Simulation summary

formula; space group; experimental value; functional; remark; result
CdIn2; Fm-3m, #225; -; PBEsol; -; "ρ 7.177 g/cm^3; mean NN distance 2.951 angstrom; lattice constant a 6.815 angstrom; average of the 8 shortest interatomic distances from the Cd site 2.951 angstrom"
NaInO2; R-3m, #166; -; PBEsol; doubtful; directionally averaged hole effective mass (harmonic mean) 1.401 m₀
delafossite CuInO2; R-3m; highest zone-centre phonon = 678 cm⁻¹ (3-layer polytype, powder, Raman); PBEsol; without LO-TO splitting; highest phonon wavenumber at q = 0 (without LO–TO splitting) 660 cm^-1
Ti2CN; R-3m, #166; -; MACE-MPA-0 (machine-learned potential); -; atomic volume 9.8 Å^3/atom